Calculated properties

orthorhombic CdAl2O4 (cadmium aluminate) (Imma) by PBEsol → mean atomic volume 10.6 A^3/atom
hexagonal Hf2NSc (P63/mmc), -1.5% biaxial strain in the (10-10) plane by PET-MAD-S 1.6 (machine-learned potential) → E_strained − E_unstrained 6.672 meV atom⁻¹, average in-plane normal stress (+ tensile, − compressive) -4.086 GPa
tetragonal CuMnRbTe2 (I-4m2) by HSE06 → theoretical energy band gap 1.78 eV
SrAu2P2 (I4/mmm) by r2SCAN → near-Fermi-level density of states (DOS, window half-width ≈ 0.2 eV) 0.192 states/eV per atom
orthorhombic MnB4 (manganese tetraboride) (Pnnm), -1.5% uniaxial strain along [001] by PBEsol → net spin moment 0.10 μ_B/atom
monoclinic CMoSi2WY2 (Cm) by r2SCAN → mean atomic volume 17.6 A^3/atom
orthorhombic K2O4PTl (Imm2), +1.5% biaxial strain in the (001) plane by r2SCAN+D3(BJ) (remark: doubtful) → directionally averaged hole effective mass (harmonic mean) 1.556 mₑ
orthorhombic PbSe3Sn2 (Immm), +1.5% biaxial strain in the (001) plane by r2SCANh → mean atomic volume 28.8 A^3/atom
rhombohedral CuInS (R-3m) by N12 → mean atomic volume 22.1 A^3/atom
C10H10Fe (P21/c), at 3 GPa by PET-OMAD-S+D3(BJ) (machine-learned potential) → mean atomic volume 7.4 A^3/atom
orthorhombic SnTe4Zr (Cmc21), +2.25% uniaxial strain along [010] by HSE06+D3 → theoretical smallest valence-to-conduction band gap at the same k-point 0.860 eV
cubic Ba4NaO12Ta3 (Im-3m), +3% shear strain between [110] and [001] by PBEsol → theoretical energy band gap 2.94 eV
triclinic CH6N3O4Re (P-1), at 6 GPa by PET-OMat-S+D3(BJ) (machine-learned potential) → mean atomic volume 8.5 A^3/atom [expt.: CH6N3O4Re (P-1) at ambient pressure: volume = 10.30 Å³/atom (100 K, diffraction)]
triclinic AuIn3O6 (P-1), at 2 GPa by SevenNet-0+D3(BJ) (machine-learned potential) → mean atomic volume 12.4 A^3/atom
trigonal AuBiPb (P3m1), +1% biaxial strain in the (0001) plane by r2SCAN → near-Fermi-level density of states (DOS, window half-width ≈ 0.2 eV) 0.394 states/eV per atom, avg. Fermi velocity vF 8.516 10⁵ m/s, E_strained − E_unstrained 0.442 meV atom⁻¹, average in-plane normal stress (+ tensile, − compressive) 0.225 GPa
tetragonal CoNi2Zn (P4/mmm) by LDA → net spin moment 0.58 μ_B/atom